compound	functional	average volume per atom [Å^3/atom]	measured
B1-MoN	r²SCAN+rVV10	10.1	MoN (P63mc): volume = 10.01 Å³/atom (diffraction)